Simulation summary

C54 TiSi2 in Fddd; PBE (remark: doubtful: it includes the strain energy of another functional's geometry); formation energy -0.55 eV per atom; vs experiment: formation enthalpy -0.59 eV per atom (give or take 0.029, by high-temperature calorimetry)
B32 LiZn; PBE; formation energy -0.21 eV per atom
Ge2PbSiN4O2 in P1; LDA (remark: doubtful: it includes the strain energy of another functional's geometry); formation energy -0.80 eV per atom
delafossite YCuO2 in No. 166; MACE-MPA-0 (machine-learned potential); formation energy -2.50 eV per atom
Co3Ni3Sn4Te3S in No. 8; PBEsol; formation energy -0.17 eV per atom
Pt3PdBi3Sb5 in P1; revTPSS (remark: doubtful: it includes the strain energy of another functional's geometry); formation energy -0.33 eV per atom
CuPt-ordered Ga2PAs; PBEsol; formation energy -0.35 eV per atom
Ta2WNb2MoC3N3 in No. 8; PBEsol; formation energy -0.76 eV per atom
zinc-blende AlP in F-43m; PET-OMat-S (machine-learned potential); formation energy -0.63 eV per atom; vs experiment: formation enthalpy -0.8525 eV/atom (298 K, relative to white phosphorus)
Pb4SeS3 in No. 221; LDA; formation energy -0.57 eV per atom
magnesium metasilicate in No. 12; PBEsol; formation energy -2.71 eV per atom; vs experiment: MgSiO3 (α1): formation enthalpy -1548.9 kJ/mol (298 K)
AlIn2GaO6 in No. 146; PBE; formation energy -1.88 eV per atom
ScGeBiTe4 in R3m; r2SCAN (remark: doubtful: it includes the strain energy of another functional's geometry); formation energy -0.59 eV per atom
AgCuIn4 in No. 97; PBE; formation energy -0.01 eV per atom
PbTiCl6 in R3; LDA; formation energy -1.61 eV per atom
Tl4InGa3Se8 in P-42m; r2SCAN; formation energy -0.67 eV per atom
Cd2SSe in P3m1; PBE; formation energy -0.64 eV per atom
Pb2SSe in No. 123; TPSS (remark: doubtful: it includes the strain energy of another functional's geometry); formation energy -0.57 eV per atom
Sn2Ge3Si3 in No. 156; RPBE (remark: doubtful: it includes the strain energy of another functional's geometry); formation energy 0.11 eV per atom
Ag2In2Te3Se in No. 42; PBEsol; formation energy -0.24 eV per atom
Al2InGaTe3Se in No. 71; PET-OMat-S (machine-learned potential); formation energy -0.25 eV per atom
TaNbRu2 in No. 10; PBEsol; formation energy -0.30 eV per atom
Cd2HgSSe2 in Imm2; PBE+D3(BJ) (remark: doubtful: it includes the strain energy of another functional's geometry); formation energy -0.43 eV per atom
Ag2Cr3Se6Te in No. 189; MACE-MPA-0 (machine-learned potential); formation energy -0.28 eV per atom
Sr2TiNbO6 in No. 225; revPBE (remark: doubtful: it includes the strain energy of another functional's geometry); formation energy -2.98 eV per atom
Sn4AsS2Cl in No. 6; PET-MAD-S 1.6 (machine-learned potential) (remark: doubtful: it includes the strain energy of another functional's geometry); formation energy -0.40 eV per atom
thortveitite-type indium disilicate; PW91 (remark: doubtful: it includes the strain energy of another functional's geometry); formation energy -2.15 eV per atom
Hf5TiMo2N4 in C2; optB88-vdW (remark: doubtful: it includes the strain energy of another functional's geometry); formation energy -1.23 eV per atom
ThCr2Si2-type BaRh2As2 in I4/mmm; PET-OMAD-S (machine-learned potential); formation energy -0.82 eV per atom
lanthanum dodecaboride in No. 225; PBE+D3; formation energy -0.19 eV per atom
In4GaSbAs4 in No. 44; PBEsol+D3(BJ); formation energy -0.14 eV per atom
HfZrGe2O8 in No. 82; LDA (remark: doubtful: it includes the strain energy of another functional's geometry); formation energy -2.95 eV per atom